Calculated properties

Calculations on TiZrN in Pmn21 with r2SCAN meta-GGA yield a calculated band gap of 0.0 eV. In the lab, LiNbO3 (R3c) shows a volume of 10.62 Å³/atom (293 K, diffraction). With PET-MAD-S 1.6+D3(BJ) (machine-learned potential), we obtain for ferroelectric LiNbO3 in R3c a volume of 10 Å³/atom. Calculations on MoGeSi in I4mm with TPSS yield a calculated band gap of 0.0 eV. Calculations on a 2D sheet of CdBr2 (180°-twisted bilayer with Br directly above non-interfacial Br) with PBE+D3(BJ) yield a calculated band gap of 3.1 eV.